Simulation summary

| Formula | Symmetry | Functional | Cell volume per atom [A^3/atom] | experimental value |
|---|---|---|---|---|
| Rb2SnF6 | No. 225 | DFT (r2SCAN) | 18.3 | - |
| GeSnO4 | No. 216 | DFT (r2SCAN) | 24.7 | - |
| TiS3 | No. 11 | PBE+D3(BJ) | 17.8 | volume = 18.12 Å³/atom (293 K, diffraction) |
| Sc2Bi2Te3 | R-3m | PBE+D3(BJ) | 29.9 | - |
| Ti2B | No. 227 | DFT (PBEsol) | 14.1 | - |
| Ir8Ge3Si | No. 25 | MACE-MPA-0 (machine-learned potential) | 14.4 | - |
| SiGe3C4 | No. 215 | DFT (PBEsol) | 11.5 | - |
| Hf2TiMoC4 | No. 12 | DFT (PBEsol) | 11.1 | - |